Simulation summary

Within DFT (PBEsol), Pb₃SnS₄ (C2/m, #12) (C2/m-type order, 46% pairs of dissimilar atoms) is found to have a volume of 25.2 Å³/atom.
Ge₂H₁₂Al₂N₂ (P2₁/c, #14) was studied in r²SCAN+rVV10, where its density equals 1.803 g/cm³, its mean distance to the nearest neighbour equals 1.387 Å, its lattice constant a equals 4.749 Å, its lattice constant b equals 7.417 Å, its lattice constant c equals 13.09 Å and its β of the conventional cell equals 107.0 °.
Within WC, In₄GaAs₄Bi (R3m, #160) (remark: doubtful: it includes the strain energy of another functional's geometry) is found to have a formation energy of -0.16 eV/atom.
Co₃RhAl₄ (Im-3m, #229) was studied in MS-B86bl, where its formation energy equals -0.75 eV/atom.
Within HISS, Sr₂CoO₃Cl (P4/nmm, #129) (alternating spin-up and spin-down (100) planes) is found to have a net magnetic moment of 0.14 μB/atom.
Ti₄Ag₃Au₅ (I4mm, #107) was studied in DFT (PBEsol), where its formation energy equals -0.21 eV/atom.
Within rev-vdW-DF2, La₂OIBr (C2/m, #12) is found to have a theoretical band gap of 0.00 eV.
CsSrBi (P4/nmm) (at 3 GPa) was studied in GLLB-SC, where its hole mass (harmonic mean over directions) equals 0.875 m_e.
Rb2KHg3Bi2 (R-3m) was studied in WC, where its density of states within about 0.2 eV of the Fermi level equals 0.752 states/eV per atom.
Sr₆ZnGa (Cmmm, #65) was studied in SevenNet-l3i5 (machine-learned potential) (remark: without LO-TO splitting), where its highest zone-center phonon frequency equals 113 cm-1.
ordered Zr₀.₅Ti₀.₅SeS (P2/m, #10) (ε_biax = -0.75% in the (100) plane) was studied in rev-vdW-DF2, where its volume equals 21.8 Å³/atom.
Within DFT (r2SCAN), Ti₂PtNiSi₂ (R3m, #160) is found to have a hole mass (harmonic mean over directions) of 1.108 m_e and a median energy of the optical transitions of 2.972 eV.
Within DFT (PBEsol), Y₂Rh₂Co (Immm, #71) (under 15 GPa pressure) is found to have a volume of 16.8 Å³/atom.
kawazulite (Bi₂Te₂Se) (uniaxial strain ε = +4.5% along [11-20]) was studied in HSE06+D3, where its volume equals 33.0 Å³/atom.
NpAlGa (P6/mmm, #191) was studied in TM (remark: doubtful), where its net magnetic moment equals 0.25 μB/atom.
HgMnSSe (Cm, #8) was studied in DFT (PBEsol), where its density of states within about 0.2 eV of the Fermi level equals 0.056 states/eV per atom, its spin polarisation near the Fermi level equals 28.04 % and its largest spin moment on one atom equals 4.161 μB.
Within SCAN0, Ba₂HfOS₃ (Immm, #71) (ε_biax = -0.5% in the (001) plane) is found to have a theoretical smallest direct gap of 3.476 eV.
Measurements on InSb (F-43m) find a volume of 34.12 Å³/atom (diffraction). InSb (Cmcm) was studied in PET-OMat-S (machine-learned potential), where its volume equals 29.4 Å³/atom.
Within DFT (r2SCAN), Hf₃In₂ (R-3m, #166) is found to have a density of states within about 0.2 eV of the Fermi level of 0.884 states/eV per atom.
Be₄ZnS₅ (I-4m2, #119) was studied in PET-OMat-S+D3(BJ) (machine-learned potential), where its volume equals 15.0 Å³/atom.
Within rigid-ion Morse (force field), Ba₃ScAlO₆ (I4mm, #107) is found to have an energy relative to the Cmcm order of 28.57 meV/atom.
Within DFT (PBEsol), ordered Zr₀.₅Hf₀.₅Ga₂ (P6/mmm, #191) is found to have a formation energy of -0.46 eV/atom.
Within DFT (r2SCAN), Ni₄V₂Ge₅ (Ibam, #72) is found to have a density of 7.758 g/cm³, a mean distance to the nearest neighbour of 2.398 Å, a lattice constant a of 6.982 Å, a lattice constant b of 16.99 Å, a lattice constant c of 5.050 Å and a mean distance from the Ni site to its first shell of neighbours of 2.741 Å.
Ga₂Al₆N₆AsP (Cm, #8) (uniaxial strain ε = +1% along [100]) was studied in DFT (r2SCAN), where its energy relative to the unstrained cell equals 1.050 meV/atom and its uniaxial stress, positive in tension equals 2.719 GPa.
When unstrained AgGaS2 (I-42d) is measured, the volume is 21.15 Å³/atom (diffraction). chalcopyrite AgGaS₂ (ε_biax = -0.8% in the (110) plane) was studied in hybrid DFT (HSE06), where its volume equals 21.5 Å³/atom.
Within hybrid DFT (HSE06), Nb₃Si₅C₈ (P3m1, #156) is found to have a density of states within about 0.4 eV of the Fermi level of 0.265 states/eV per atom.
SbCr₂AlO₆ (R3, #146) was studied in TASK (remark: doubtful), where its hole mass (harmonic mean over directions) equals 1.769 m_e.
Within rev-vdW-DF2, Hf₂TiSe₆ (C2/m, #12) (uniaxial strain ε = +1% along [010]) is found to have a density of states within about 0.2 eV of the Fermi level of 0.152 states/eV per atom, an energy relative to the unstrained cell of 0.645 meV/atom and a uniaxial stress, positive in tension of 0.994 GPa.
W2FeB2 (P4/mbm) was studied in WC, where its net magnetic moment equals 0.33 μB/atom.
ordered In₀.₅Al₀.₂₅Ga₀.₂₅P₀.₅As₀.₅ (P1, #1) was studied in hybrid DFT (HSE06), where its formation energy equals -0.44 eV/atom.
Co2Ru2NiAg (Amm2) was studied in SevenNet-0 (machine-learned potential), where its lowest optical phonon at the zone centre (negative if imaginary) equals 84.72 cm⁻¹.
Within DFT (r2SCAN), URuGa₅ (P4/mmm, #123) (+3.6% [110]/[001] shear strain) (remark: not the ground state; doubtful: the cells may be in different spin or electronic states, so their differences needn't come from the stated change) is found to have an energy relative to the unstrained cell of -2.770 meV/atom.